Simulation summary

| crystal | space group | system | lab value | method | remark | result |
|---|---|---|---|---|---|---|
| CsTlBr3 | Pm-3m, no. 221 | [110] axis strained uniaxially by +1.5% | - | PBE | - | cell volume per atom 40.7 Å³ per atom |
| HfSnGe2O8 | I-4, no. 82 | - | - | MACE-MPA-0 (machine-learned potential) | - | bulk modulus K 197 GPa |
| YNi2Si2 | I4/mmm | at 8 GPa | - | PBE | - | mean density of states in a window of roughly ±0.2 eV centred on EF 0.589 states/eV per atom |
| HfZr5N6 | P-6m2, no. 187 | biaxially strained by +2.4% in the (10-10) plane | - | PBEsol | - | mean density of states in a window of roughly ±0.4 eV centred on EF 0.299 states/eV per atom; strain energy 22.92 meV atom⁻¹; mean in-plane stress (negative in compression) 12.68 GPa |
| InGa3Se2S2 | P3m1 | - | - | PET-OMAD-S+D3(BJ) (machine-learned potential) | - | softest optical mode frequency at q = 0 (negative if unstable) 24.12 cm⁻¹ |
| CoFe | Cmmm, no. 65 | - | CoFe (CsCl type (B2), Pm-3m): saturation moment per atom = 2.35 μB (atomically ordered) | LDA | - | total magnetic moment per atom 2.02 μ_B/atom |
| CdInAlO4 | R3m, no. 160 | biaxially strained by +0.8% in the (11-20) plane | - | PBEsol | - | cell volume per atom 12.4 Å³ per atom |
| Rh2Sb | Fm-3m, no. 225 | - | - | PBEsol | - | E_f -0.29 eV/atom |
| W3Nb3Co7 | R3m, no. 160 | - | - | PET-OMat-S (machine-learned potential) | - | cell volume per atom 13.3 Å³ per atom |
| GaBP2 | P3m1 | +1% biaxial strain in the (0001) plane | - | PW91 | - | cell volume per atom 16.6 Å³ per atom |
| SnSi3O8 | Pmmm | - | - | MACE-MPA-0 (machine-learned potential) | - | softest optical mode frequency at q = 0 (negative if unstable) 141.7 cm⁻¹ |
| Tl2MnGeTe4 | I-42m, no. 121 | biaxially strained by +1.2% in the (001) plane | unstrained Tl2MnGeTe4 (I-42m): a = 8.399, c = 6.963 Å | PBEsol | - | a-axis length 8.386 Å; c-axis lattice parameter 6.717 Å; mass density 7.360 g/cm³; mean nearest-neighbor separation 2.820 Å; shortest Mn nearest-neighbour distance 2.695 Å; first-shell Mn bond distance (max.) 2.695 Å |
| Ag2PdGeO4 | I-4m2, no. 119 | - | - | PBEsol | - | cell volume per atom 12.0 Å³ per atom |
| lanthanum lutetium oxide | P3m1, no. 156 | biaxially strained by +2.4% in the (0001) plane | - | PBE+D3(BJ) | - | strain energy 12.71 meV atom⁻¹; mean in-plane stress (negative in compression) 5.799 GPa |
| Ga2AlSb3 | Imm2, no. 44 | - | - | GLLB-SC | - | calculated energy band gap 1.01 eV |
| WHf5Cr2N8 | Cm | - | - | MACE-MPA-0 (machine-learned potential) | not the ground state; doubtful | cell volume per atom 11.1 Å³ per atom |
| InSn | P63/mmc, no. 194 | - | - | PBEsol | - | mass density 6.931 g/cm³; mean nearest-neighbor separation 3.046 Å; a-axis length 4.475 Å; c-axis lattice parameter 6.453 Å; average of the 8 shortest interatomic distances from the In site 3.091 Å |
| CuBiS3 | R3c | at 6 GPa | - | PBEsol | doubtful | mean density of states in a window of roughly ±0.2 eV centred on EF 0.485 states/eV per atom |
| α-germanium telluride | R3m, no. 160 | P = 1.5 GPa | GeTe (R3m) at ambient pressure: optical gap = 0.5 eV | PBE0 | - | calculated energy band gap 1.11 eV |
| Ga3AlP4 | Cm, no. 8 | biaxially strained by +3% in the (001) plane | - | HSE06@PBE | - | calculated Eg^dir 1.825 eV |
| CoNiAl2 | Pm | -0.8% biaxial strain in the (001) plane | - | PET-OMat-S (machine-learned potential) | - | cell volume per atom 12.2 Å³ per atom |
| CdZnO2 | Cm, no. 8 | P = 12 GPa | - | PBEsol | - | a-axis length 11.98 Å; unit cell dimension b 3.278 Å; c-axis lattice parameter 5.877 Å; mass density 6.904 g/cm³; mean nearest-neighbor separation 1.964 Å; average of the 4 shortest interatomic distances from the Cd site 2.126 Å |
| In3AlO6 | R3 | - | - | r2SCAN | doubtful: it includes the strain energy of another functional's geometry | E_f -2.19 eV/atom |
| Sn2SiGeO8 | Immm | - | - | PBEsol | - | reciprocal of the direction-averaged inverse hole effective mass 1.400 m₀ |
| In3GaSe4 | Cmmm, no. 65 | - | - | MACE-MPA-0 (machine-learned potential) | - | cell volume per atom 25.4 Å³ per atom |
| ErGd2Rh13C2 | P6/mmm, no. 191 | - | - | PBE+U | - | a-axis length 5.315 Å; c-axis lattice parameter 11.64 Å |
| PAsO4 | Cmcm, no. 63 | - | - | PBE | - | mass density 3.720 g/cm³; mean nearest-neighbor separation 1.638 Å; a-axis length 5.389 Å; unit cell dimension b 8.158 Å; c-axis lattice parameter 6.900 Å; average of the 6 shortest interatomic distances from the As site 2.185 Å |
| scandium aluminate | R3, no. 146 | - | - | PBEsol | - | E_f -3.27 eV/atom |
| titanium digermanide | Cmcm, no. 63 | - | - | PBE | doubtful | total density of states (TDOS) at EF 0.308 states/eV per atom |
| InGaP2 | P3m1, no. 156 | biaxially strained by +1.6% in the (0001) plane | unstrained Ga0.5In0.5P (alloy, F-43m): band gap = 1.9 eV (298 K, direct, random alloy (disordered Ga/In)) | HSE06@PBE | - | calculated energy band gap 1.01 eV |
| monoclinic zirconium dioxide | P21/c, no. 14 | - | shear modulus = 97 GPa (baddeleyite), Young's modulus = 250 GPa (monoclinic), Poisson's ratio = 0.3 (monoclinic, ceramic); ZrO2 (phase not stated): longitudinal speed of sound = 7020 m/s, or 7.02 km/s (ceramic, sample density 5.70 g/cm3), transverse speed of sound = 3660 m/s (ceramic, sample density 5.70 g/cm3) | PET-OMat-S (machine-learned potential) | - | Hill-averaged shear modulus GH 81.64 GPa; Young's modulus (Voigt–Reuss–Hill average) 214.4 GPa; VRH Poisson's ratio 0.313; polycrystalline P-wave velocity 7.279 km/s; isotropic aggregate VS 3.796 km/s; θD from elastic constants 551.7 K |
| SrBaZr2O6 | P4/mmm, no. 123 | - | - | PBE0@PBE | - | calculated energy band gap 5.81 eV |